As measured, LiAlO2 (P41212) has a formation enthalpy of -1190 kJ/mol (298 K, Kubaschewski's thermochemical tables).
Task: estimate the r2SCAN result for LiAlO₂ (space group P4/nmm).
Answer: formation energy -2.83 eV/atom